Calculated properties

Q: What does DD-r²SCANH+SOC give for Li₃H₃I₂ClBr₃ (Cm) (-0.5% (001) biaxial strain)?
A: The calculated minimum vertical band gap is 6.803 eV.

Q: What does AM05 give for BeCd3Te3Se (R3m)?
A: The calculated minimum vertical band gap is 1.008 eV.

Q: What does HSE06 hybrid DFT give for Ba₂HFI₂ (P4̄m2) (+1.6% strain along the [110] axis, no transverse cell relaxation)?
A: The calculated minimum vertical band gap is 4.493 eV.

Task: estimate the M06-SX result for CsSnSb (P3m1).
Answer: calculated minimum vertical band gap 0.517 eV

Q: What does GW (G0W0 from r²SCAN) give for MgCO3 (P321) (+2% uniaxial strain along [0001])?
A: The calculated minimum vertical band gap is 8.626 eV.

Task: estimate the TASK result for ordered AlP₀.₇₅Sb₀.₂₅ (I4̄2m).
Answer: calculated minimum vertical band gap 2.084 eV

Task: estimate the HSE06 hybrid DFT result for Ga₄AlAs₃N₂ (C2) (under 16 GPa).
Answer: calculated minimum vertical band gap 1.594 eV

Q: What does PBEsol+D3(BJ) give for InSbS3 (Cmc21) (+2.4% uniaxial strain along [010])?
A: The calculated minimum vertical band gap is 1.145 eV.

Q: What does HSE06@PBE give for YAlAs₂ (P3m1)?
A: The calculated minimum vertical band gap is 1.921 eV.

Q: What does HSE06 hybrid DFT give for Pb₃ZnSe₂Te₂ (R3m)?
A: The calculated minimum vertical band gap is 1.358 eV.

Experimentally, Y2O3 (bixbyite, Ia-3) has a band gap of 5.5 eV.
Q: What does HSE06 hybrid DFT give for Y₂O₃ (Pbcn)?
A: The calculated minimum vertical band gap is 5.988 eV.

Q: What does PBE0-1/3 give for As₂SSe₂ (R3̄m) (-1.5% (0001) biaxial strain)?
A: The calculated minimum vertical band gap is 1.772 eV.